Computed values

Hf₂PbC MAX phase by PBE → atomic volume 18.2 Å3/atom
RuPdGe₂ in Pmc2₁ by PET-OMAD-S (machine-learned potential) → atomic volume 15.0 Å3/atom
OsSbSe in P2₁/c, (001) in-plane biaxial strain of +0.8% by PBEsol → atomic volume 19.9 Å3/atom
ordered GaSe₀.₂₅S₀.₇₅ in P3m1, (0001) in-plane biaxial strain of -1.6% by LDA → atomic volume 21.0 Å3/atom
In₄Ga₃P₂As₅ in R3m by MACE-MPA-0 (machine-learned potential) → atomic volume 26.4 Å3/atom
TiSTe in P3m1 by rev-vdW-DF2 → atomic volume 22.7 Å3/atom
W₂Co in Fmmm by PET-OMat-S (machine-learned potential) → atomic volume 14.2 Å3/atom
CuPt-ordered Ga₀.₅Al₀.₅As by PBEsol+D3 → atomic volume 22.9 Å3/atom
Rb₂AgInF₆ in Fm3̄m by r2SCAN → atomic volume 17.5 Å3/atom
Nd2Co2In in Pbam by PBE → atomic volume 21.7 Å3/atom
α-cristobalite SiO₂ by BKS (force field) → atomic volume 13.2 Å3/atom; vs expt.: volume 14.27 Å³/atom (diffraction)
ordered Sn₀.₃₇₅Si₀.₁₂₅Ge₀.₅ in P3m1 by PET-OMAD-S+D3(BJ) (machine-learned potential) → atomic volume 25.8 Å3/atom
1T-TaSe₂ in P3̄m1, (0001) in-plane biaxial strain of -3% by LDA → atomic volume 19.7 Å3/atom; vs expt.: unstrained TaSe2 (P63/mmc): volume 21.75 Å³/atom (diffraction)
ordered Ta₀.₇₅Nb₀.₂₅C in Pm3̄m by r2SCAN → atomic volume 11.1 Å3/atom
Sr₂TiNbO₆ in P4/mmm by PET-OMat-S (machine-learned potential) → atomic volume 13.0 Å3/atom
Y₂Mn₂S₇ in Fd3̄m, spin-restricted by PBEsol → atomic volume 18.5 Å3/atom
Mn₆RuPtN₂ in P4/mmm, (110) in-plane biaxial strain of -2% by SevenNet-0 (machine-learned potential) → atomic volume 11.0 Å3/atom
Sc2PBr2Cl in Pmmm, -1% biaxial strain in the (010) plane by PBE → atomic volume 24.5 Å3/atom
Rh₃Pb₂S₂ in R3̄m, (0001) in-plane biaxial strain of -2% by MACE-MPA-0 (machine-learned potential) → atomic volume 18.9 Å3/atom
cubic perovskite PbZrO₃, Pmmm initial structure by r2SCAN+rVV10 → atomic volume 14.3 Å3/atom; vs expt.: PbZrO3 (Pbam): volume 14.25 Å³/atom (300 K, diffraction)
I in Fmmm by PBE+D3(BJ) → atomic volume 40.7 Å3/atom; vs expt.: I (Cmce): volume 42.63 Å³/atom (diffraction)
Ba₃PbTa₂O₉ in P3̄m1 by LDA → atomic volume 15.3 Å3/atom
Cu2CrOF4 in Cmcm by PBE+U → atomic volume 13.3 Å3/atom
In₅AlN₆ in P3m1, (0001) in-plane biaxial strain of -0.75% by PBE → atomic volume 14.9 Å3/atom
CuCo₂Ni in I4/mmm by EAM (force field) → atomic volume 11.2 Å3/atom
ordered WS₁.₇₅Te₀.₂₅ in P3m1, ε_[112̄0] = +3%, uniaxial by GFN1-xTB (tight binding) → atomic volume 17.6 Å3/atom
ordered In₀.₂₅Ga₀.₂₅Sc₀.₅N in P4̄2m by PET-OMAD-S+D3(BJ) (machine-learned potential) → atomic volume 13.5 Å3/atom
ordered LiAl₀.₂₅Ga₀.₇₅O₂ in P1 by r2SCAN → atomic volume 10.6 Å3/atom
orthorhombic GeNi by PBEsol → atomic volume 13.1 Å3/atom; vs expt.: volume 13.40 Å³/atom (diffraction)
Ti₄Ir₇Co in C2/m, under 10 GPa by PBEsol → atomic volume 14.6 Å3/atom
W2VN3 in Pmn21 by PET-OMat-S (machine-learned potential) → atomic volume 9.8 Å3/atom
HfZr3N4 in C2/m, -3% uniaxial strain along [100] by r2SCAN → atomic volume 11.8 Å3/atom